Simulation summary

tetragonal Br5Cs4Tl (space group I4, tetragonal), (001) biaxial strain, ε = +0.5% by MACE-MPA-0 (machine-learned potential) => cell volume per atom 48.2 Å^3/atom
tetragonal BiIn2P (space group P-4m2, tetragonal) by r2SCAN meta-GGA => cell volume per atom 31.6 Å^3/atom
cubic AlN (space group F-43m, cubic), (001) biaxial strain, ε = -3% by WC => cell volume per atom 10.2 Å^3/atom; vs measured: unstrained AlN (P63mc): volume = 10.43 Å³/atom (diffraction)
tetragonal Al4MoPt2Rh (space group P4mm, tetragonal) by r2SCAN meta-GGA => cell volume per atom 14.2 Å^3/atom
orthorhombic Al3Si3Y2 (space group Pmmm, orthorhombic) by DFT (PBEsol) => cell volume per atom 18.0 Å^3/atom
triclinic AsMn2PSe8 (space group P-1, triclinic) by DFT-LDA => cell volume per atom 20.3 Å^3/atom
cubic Ba2FeO6Ta (space group Fm-3m, cubic) by PBE0 (remark: not the ground state) => cell volume per atom 13.3 Å^3/atom
orthorhombic GeMo (space group Cmcm, orthorhombic) by revTPSS => cell volume per atom 15.0 Å^3/atom
Sb4Se4Br3Cl (space group Cm) by DFT-LDA => cell volume per atom 27.8 Å^3/atom
cubic BiMnRh (space group F-43m, cubic) by HSE03 => cell volume per atom 20.7 Å^3/atom
tetragonal Al4AuSi (space group P4/mmm, tetragonal) by r2SCAN meta-GGA => cell volume per atom 17.9 Å^3/atom
rhombohedral AuCaInPt (space group R3m, rhombohedral) by r2SCAN+SOC => cell volume per atom 22.1 Å^3/atom
orthorhombic ordered Ba2In0.5Ga2.5Si (space group Imm2, orthorhombic) by HSE06 hybrid DFT => cell volume per atom 29.0 Å^3/atom
Sc3ZnAl2 (space group P4/mmm) by HSE06 hybrid DFT => cell volume per atom 19.1 Å^3/atom
rhombohedral CsLaS2 (space group R3m, rhombohedral) by r2SCAN meta-GGA => cell volume per atom 33.0 Å^3/atom
cubic MoRuV2 (space group Fm-3m, cubic) by r2SCAN meta-GGA => cell volume per atom 13.8 Å^3/atom
tetragonal ordered Ga0.4Al0.6N (space group I4/mmm, tetragonal), under 6 GPa pressure by PET-OMAD-S (machine-learned potential) => cell volume per atom 8.6 Å^3/atom
orthorhombic MoNb5 (space group Cmmm, orthorhombic), [010] axis strained uniaxially by -3.6% by r2SCAN+SOC => cell volume per atom 17.5 Å^3/atom
tetragonal AgCuSiTe4Zn (space group I-4, tetragonal) by DFT-LDA => cell volume per atom 27.1 Å^3/atom
MgSe (space group R3m) by optB88-vdW => cell volume per atom 26.5 Å^3/atom
stannite Cu2HgGeS4 (space group I-42m), -1% biaxial strain in the (110) plane by r2SCAN+SOC => cell volume per atom 19.6 Å^3/atom; vs measured: unstrained Cu2HgGeS4 (I-42m): volume = 19.84 Å³/atom (diffraction)
rhombohedral FeHf2Mn3 (space group R-3m, rhombohedral) by HSE06 hybrid DFT (remark: doubtful) => cell volume per atom 17.3 Å^3/atom
trigonal Si5Sn (space group P3m1, trigonal) by mBEEF => cell volume per atom 22.1 Å^3/atom
orthorhombic MgSe3Zn2 (space group Cmc2_1, orthorhombic) by DFT (PBEsol) => cell volume per atom 23.6 Å^3/atom
orthorhombic O4SbSc (space group Cmmm, orthorhombic), [010] axis strained uniaxially by +0.8% by r2SCAN meta-GGA => cell volume per atom 12.0 Å^3/atom
monoclinic AlBiO3 (space group C2/m, monoclinic), (001) biaxial strain, ε = +1% by HSE06 hybrid DFT => cell volume per atom 12.3 Å^3/atom
trigonal ordered Mg0.25Cd0.25Zn0.5O (space group P3m1, trigonal) by r2SCAN+D3(BJ) => cell volume per atom 12.7 Å^3/atom
Ga2SiTe (space group I-42d) by DFT (PBEsol) => cell volume per atom 25.8 Å^3/atom
orthorhombic Hg2MgS3 (space group Cmc2_1, orthorhombic) by HSE06 hybrid DFT => cell volume per atom 24.8 Å^3/atom
tetragonal AuY4Zn (space group P4/mmm, tetragonal) by DFT-LDA => cell volume per atom 24.5 Å^3/atom
hexagonal GaP (space group P6_3/mmc, hexagonal) by PET-OMAD-S (machine-learned potential) => cell volume per atom 16.7 Å^3/atom; vs measured: GaP (F-43m): volume = 20.24 Å³/atom (diffraction)
Ga6P2As3Sb (space group P3m1) by PET-MAD-S 1.6 (machine-learned potential) => cell volume per atom 22.9 Å^3/atom